First-principles data

PBEsol predicts that the point defect P_S in a sheet of indium(II) sulfide (InS) (5.56% P doping) has an electron affinity of 5.78 eV.

r2SCAN+rVV10 gives the (11-20) surface of ZnHgTe2 (space group R3m) (11.3 Å film) an electron affinity of 4.21 eV.

PBEsol predicts that the (10-10) surface of wurtzite zinc(II) oxide (space group P6_3mc, No. 186) (11.4 Å thick) has an electron affinity of 4.89 eV. Measurements on it find an electron affinity of 4.6 eV ((10-10) face).

PBE+D3 predicts that the (11-20) surface of delafossite copper indium oxide (space group R-3m, No. 166) (5.0 Å thick) has an electron affinity of 4.44 eV.